* Ni-Co-Cu-Al compound NiCo2Cu2Al (Imm2), at the lattice parameters of IrCo2Cu2Al: HSEsol theoretical band gap 0.00 eV
* mercury molybdenum oxide (HgMoO4) (P2/c): GGA-PBEsol theoretical band gap 1.55 eV
* C3H5NTe2 (P-1): HSE06+D3 theoretical band gap 2.80 eV
* CsCl-type FeAl: MN15-L theoretical band gap 0.00 eV [measured: band gap 0 eV (metallic, no gap)]
* C10H4Cl2N2S (P-1): r²SCAN theoretical band gap 1.78 eV
* KO4Cl (P42/nmc): GGA-PBEsol theoretical band gap 5.52 eV [measured: KO4Cl (Pnma): band gap 6.0 eV (approximate value)]
* C16H11N3 (P-1), P = 4 GPa: r²SCAN theoretical band gap 1.66 eV
* sodium uranium oxide (Na2UO4) (Cmmm): r2SCAN+D3(BJ) theoretical band gap 2.28 eV
* face-centered cubic Li: HSE03 theoretical band gap 0.00 eV [measured: Li (bcc, Im-3m): band gap 0 eV (a metal, no gap)]
* Cs2SnCl5Br (I4mm): HSE theoretical band gap 3.76 eV
* scandium sulfide (ScS2) (C2/m): HSE theoretical band gap 2.40 eV
* Mo-Ru-Ni compound Mo2Ru3Ni3 (P-6m2): HSE12s theoretical band gap 0.00 eV
* C6F4I2 (P21/c): HSE12 theoretical band gap 4.40 eV
* 21H-SiC, under biaxial strain of +3% in the (0001) plane: HSE theoretical band gap 2.32 eV [measured: unstrained SiC (P63mc): band gap 3.33 eV (optical)]
* Fe-Co-Ni compound Fe6CoNi5 (P2/m), P = 6 GPa: GGA-PBEsol theoretical band gap 0.00 eV
* La2MnZnAs2S2 (P-4m2): TPSS (remark: doubtful: the gap is so narrow that the bands may be crossed or inverted) theoretical band gap 0.13 eV
* Sr2Ca2Sb2Te (I4/mmm): TPSSh theoretical band gap 1.05 eV
* lutetium silver selenide (LuAgSe2) (P-421m): HSEsol theoretical band gap 1.85 eV
* Ba2LuBiO6 (Fm-3m): HSE theoretical band gap 3.38 eV
* calcium sodium selenide (CaNa2Se2) (P-3m1): r²SCAN theoretical band gap 3.06 eV
* Rb4TeSSe4 (Cm), +0.8% biaxial strain in the (100) plane: DD-RSH-CAM theoretical band gap 2.31 eV
* GeAs4STe6 (P-3m1), under biaxial strain of +1.5% in the (0001) plane: r2SCAN0 theoretical band gap 1.04 eV
* cubic ZnO2, +3% [111] uniaxial strain: DFT-LDA theoretical band gap 2.09 eV [measured: ZnO2 (Pa-3): band gap 4.5 eV (nanostructure, optical measurement)]
* Pd-Ni compound Pd6Ni (C2/m): HSE theoretical band gap 0.00 eV
* Ta-V compound Ta3V4 (I4/mmm): HSE theoretical band gap 0.00 eV
* Tl2GeSe3 (P-1): GLLB-SC theoretical band gap 2.08 eV [measured: band gap 1.7 eV (triclinic)]
* Cs3NbO2S2 (Imm2): PBEsol+U theoretical band gap 3.13 eV
* TlInSn2Bi2 (Cm): r²SCAN theoretical band gap 0.00 eV
* PbBPO5 (P3121): r2SCANh theoretical band gap 5.85 eV
* nickel aluminum silicide (Ni9Al2Si) (P4/mmm): SCAN theoretical band gap 0.00 eV
* calcium magnesium titanium oxide (CaMgTi4O8) (Amm2): r2SCAN+D3(BJ) theoretical band gap 0.00 eV
* HfTeHI (R3m): r2SCAN+D3(BJ) theoretical band gap 1.68 eV